## barium silver tin sulfide (BaAg₂SnS₄) [I222, #23], +0.5% biaxial strain in the (001) plane
r²SCAN results
hole eff. mass (directional harmonic avg.): 0.466 m0

## α-BeO
PBE+D3 results
volume: 6.9 Å³/atom
measured: volume = 6.90 Å³/atom (diffraction)

## rutile TiO₂ [P4₂/mnm, #136]
RPBE results
calculated lowest direct bandgap: 1.837 eV
measured: smallest direct gap = 3.2 eV (rutile)

## cobalt nickel silicide (CoNiSi₂) [P4/mmm, #123], -3.6% biaxial strain in the (100) plane
GGA-PBE results
N(E) within ~0.2 eV of E_F: 0.583 states/eV per atom
strain energy E_s: 7.136 meV atom⁻¹
average of the two in-plane principal stresses (tension taken as positive): -1.856 GPa